LiLaSiS4 (Ama2): theory against experiment

Band gap: calculated: HSEsol 3.50 eV; r2SCAN meta-GGA 2.90 eV; HSE06 hybrid DFT 3.55 eV; r2SCAN+rVV10 2.88 eV; DFT (PBE) 2.47 eV | lab: 3.71 eV